## PbSrGe₂O₆ (space group Fm3̄m, no. 225), +1.5% [111] uniaxial strain, lateral dimensions fixed
hybrid DFT (HSE06) results
theoretical band gap: 1.10 eV

## MgVF6 (space group C2/m), C2/m order with 100% unlike pairs
DFT (r2SCAN) results
magnetic moment: 0.12 μB/atom

## LiCuAl2Se2S2 (space group C2)
hybrid DFT (HSE06) results
formation energy: -1.10 eV/atom

## Sn₂CrHf₆ (space group P6̄2m, no. 189), (101̄0) in-plane biaxial strain of +3.6%
MS1 results
reflectance at 589 nm: 51.04 %
refractive index at 589 nm: 3.520
extinction coefficient at 589 nm: 2.886
refractive index at 193 nm: 1.706
extinction coefficient at 193 nm: 2.325

## hexagonal HfB₂, uniaxial strain ε = +3% along [0001]
DFT (r2SCAN) results
lowest optical phonon at the zone centre (negative if imaginary): 426.0 cm⁻¹

## CuK₂Cl₃ (space group I4/mmm, no. 139)
MACE-MPA-0 (machine-learned potential) results
volume: 28.3 Å³/atom

## Fe7Al (space group I4/mmm)
DFT (PBEsol) results
remark: without LO-TO splitting
highest zone-center phonon: 375 cm-1

## Ni3Au2CuSn2 (space group Pm), +1.2% uniaxial strain along [100]
DFT (PBEsol) results
volume: 14.7 Å³/atom

## Ir₄CoY (space group Cmmm, no. 65)
r²SCAN+rVV10 results
density of states within about 0.2 eV of the Fermi level: 1.250 states/eV per atom

## C₂H₆Se₆ (space group P2₁/c, no. 14)
PBE0 results
theoretical band gap: 2.03 eV

## C₁₆H₁₁BrO (space group P1, no. 1)
GW (G0W0@r²SCAN) results
theoretical smallest direct gap: 4.145 eV

## HgIrLi2 (space group I4/mmm)
DFT (PBEsol) results
density of states within about 0.2 eV of the Fermi level: 0.398 states/eV per atom

## GdZn₂ (space group Fd3̄m, no. 227)
DFT (PBEsol) results
formation energy: -0.36 eV/atom

## GaRu₃Ge₂ (space group P6/mmm, no. 191), 30% unlike-species pairs, P6/mmm ordering
DFT (r2SCAN) results
formation energy: 0.02 eV/atom

## CoCu3Pt4 (space group P4/mmm)
N12 results
density of states within about 0.2 eV of the Fermi level: 0.826 states/eV per atom
spin polarisation near the Fermi level: -29.67 %
largest spin moment on one atom: 1.847 μB

## SrBiSeS (space group R3m)
TPSS results
remark: doubtful: it includes the strain energy of another functional's geometry
formation energy: -1.07 eV/atom

## cotunnite-type SnCl₂
HSE12s results
theoretical band gap: 3.43 eV
observed: band gap = 3.9 eV (300 K, diffuse reflectance)

## CrTa₃ZrN₅ (space group R3m, no. 160)
MACE-MPA-0 (machine-learned potential) results
remark: without LO-TO splitting
highest zone-center phonon: 511 cm-1

## LiAlO2 (space group P63/mmc), at 12 GPa
hybrid DFT (HSE06) results
theoretical band gap: 6.09 eV

## TiPt₃TeSe₇ (space group Cm, no. 8)
r²SCAN+D3(BJ) results
shortest distance from Te to its first shell of neighbours: 2.640 Å
longest distance from Te to its first shell of neighbours: 2.884 Å

## ZnNiCoO₄ (space group Imma, no. 74), 2.5 GPa
PET-OMat-S (machine-learned potential) results
volume: 9.9 Å³/atom

## KSbF₆ (space group Fm3̄m, no. 225)
DFT (PBEsol) results
lattice constant a: 9.049 Å
density: 2.464 g/cm³
mean distance to the nearest neighbour: 1.995 Å
shortest distance from F to its first shell of neighbours: 1.906 Å
longest distance from F to its first shell of neighbours: 1.906 Å
observed: KSbF6 (cubic, Ia-3): density = 3.457 g/cm³

## Rh₃IrZr₄As₄ (space group P4̄3m, no. 215)
DFT (r2SCAN) results
electron effective mass: 0.67 m_e

## ZnNiC₄N₄ (space group P4₂/mcm, no. 132), 9 GPa
hybrid DFT (HSE06) results
theoretical smallest direct gap: 4.654 eV

## HfAg₃NaTe₄ (space group P4̄3m, no. 215)
DFT (PBEsol) results
formation energy: -0.44 eV/atom

## Mo₂V₇ (space group C2/m, no. 12), 4 GPa
DFT (PBEsol) results
density of states within about 0.2 eV of the Fermi level: 1.302 states/eV per atom

## AlCuAgPt (space group Pmmm, no. 47), +2.25% shear, axes [010] and [100]
DFT (r2SCAN) results
density of states within about 0.2 eV of the Fermi level: 0.350 states/eV per atom
mean Fermi velocity: 7.543 10⁵ m/s
energy relative to the unstrained cell: 2.260 meV/atom
shear stress: 2.196 GPa

## Ir₂FeIn (space group Pm3̄m, no. 221)
MACE-MPA-0 (machine-learned potential) results
formation energy: 0.02 eV/atom

## Cd₂Mg₂RbKCs₂Sb₄ (space group Fmm2, no. 42), uniaxial strain ε = +1.2% along [100]
DFT (PBEsol) results
remark: doubtful: the gap is so narrow that the bands may be inverted
electron effective mass: 0.14 m_e

## Te₃As₄ (space group R3̄m, no. 166), (0001) in-plane biaxial strain of +1.2%
rev-vdW-DF2 results
density of states within about 0.2 eV of the Fermi level: 0.089 states/eV per atom
energy relative to the unstrained cell: 2.149 meV/atom
mean in-plane stress, positive in tension: 1.110 GPa

## HfTaS2Se2 (space group C2/m), -0.75% biaxial strain in the (100) plane
r²SCAN+D3(BJ) results
lattice constant a: 13.59 Å
lattice constant b: 3.504 Å
lattice constant c: 6.102 Å
density: 7.332 g/cm³
mean distance to the nearest neighbour: 2.524 Å
shortest distance from S to its first shell of neighbours: 2.480 Å

## Al₂HgPo₄ (space group I4̄, no. 82), +3% (001) biaxial strain, out-of-plane dimension fixed
hybrid DFT (HSE06) results
theoretical smallest direct gap: 0.792 eV
energy relative to the unstrained cell: 10.19 meV/atom
mean in-plane stress, positive in tension: 1.474 GPa